- diamond-cubic Ge (space group Fd-3m): GFN1-xTB (tight binding) Vickers hardness (empirical estimate) 4.986 GPa, longitudinal speed of sound in a polycrystal 4.789 km/s, transverse speed of sound in a polycrystal 2.584 km/s, elastic Debye temperature 296.1 K [experimental value: Knoop hardness 7.65 GPa, longitudinal speed of sound 5.41 km/s, transverse speed of sound 3.18 km/s (298 K, quasi-isotropic), Debye temperature 370 K (diamond)]
- gallium(III) antimonide (GaSb): PET-MAD-S 1.6 (machine-learned potential) Vickers hardness (empirical estimate) 4.339 GPa, longitudinal speed of sound in a polycrystal 3.976 km/s, transverse speed of sound in a polycrystal 2.286 km/s, elastic Debye temperature 246.3 K [experimental value: microindentation hardness 4.48 GPa, longitudinal speed of sound 4.26 km/s (298 K), transverse speed of sound 2.52 km/s, Debye temperature 265 K (bulk value)]
- gallium monoarsenide (GaAs): GFN1-xTB (tight binding) Vickers hardness (empirical estimate) 4.364 GPa, longitudinal speed of sound in a polycrystal 4.355 km/s, transverse speed of sound in a polycrystal 2.408 km/s, elastic Debye temperature 276.6 K [experimental value: microindentation hardness 721 kgf/mm², or 7.07 GPa, longitudinal speed of sound 5.2 km/s (cubic), transverse speed of sound 3.35 km/s (300 K), Debye temperature 344 K (cubic)]
- indium monoantimonide (InSb): DFT (PBEsol) Vickers hardness (empirical estimate) 3.037 GPa, longitudinal speed of sound in a polycrystal 3.500 km/s, transverse speed of sound in a polycrystal 1.884 km/s, elastic Debye temperature 192.1 K [experimental value: Knoop hardness 2.16 GPa, longitudinal speed of sound 3.59 km/s (293 K), transverse speed of sound 1.91 km/s (293 K), Debye temperature 200 K (zincblende, from elastic constants)]